When Mg3LaZr2 (space group P4/mmm) is calculated with revTPSS (remark: doubtful), the DOS within ~0.2 eV of EF is 1.109 states/eV per atom.
We ran r2SCAN+rVV10 on tetragonal yttrium disilicide ((110) plane strained biaxially by -0.5%) and found that its DOS within ~0.2 eV of EF is 0.407 states/eV per atom.
When tetragonal CdTeMoO6 (space group P-421m) is calculated with r2SCAN+rVV10, the a-axis lattice constant is 5.261 angstrom, the unit-cell parameter c is 8.994 angstrom, the volumetric mass density is 5.763 g/cm3, the mean nearest-neighbour distance is 1.862 angstrom, the shortest Mo–neighbor distance in the first coordination shell is 1.713 angstrom and the largest Mo–ligand distance in the first coordination shell is 1.863 angstrom. Experiment gives it a = 5.286, c = 9.066 Å (293 K, diffraction) and a density of 5.59 g/cm³ (tetragonal, directly measured density).
When cubic Cs2LiFeCl6 (space group Fm-3m) is calculated with GGA-PBEsol (remark: not the ground state; doubtful), the electron effective mass m* is 2.62 mₑ.
We ran PBEsol+DMFT on tetragonal MnNi2Sb (space group P4/mmm) and found that its largest persistent d-electron local moment in the paramagnet is 3.392 μ_B and its largest instantaneous d-shell moment m_inst is 3.562 μ_B.
We ran WC on tetragonal SnSi4CGe4 (space group I-4m2) and found that its DOS within ~0.2 eV of EF is 0.170 states/eV per atom.
We ran GGA-PBEsol on Lu3AlO6 (space group Cmc21) (+2.4% biaxial strain in the (100) plane) (remark: doubtful) and found that its directionally averaged hole effective mass (harmonic mean) is 1.597 mₑ.
We ran MACE-MPA-0 (machine-learned potential) on rhombohedral CdLa2MnO6 (space group R3) (R3-type order, 57% pairs of dissimilar atoms) and found that its G_Hill is 38.40 GPa, its VRH Young's modulus is 104.8 GPa, its largest normal-mode wavenumber at the simulation cell's Brillouin-zone center is 602.6 cm^-1, its total energy with respect to the R-3-ordered phase is 53.36 meV per atom, its νH is 0.364 and its longitudinal wave velocity of the polycrystalline aggregate is 5.269 km s⁻¹.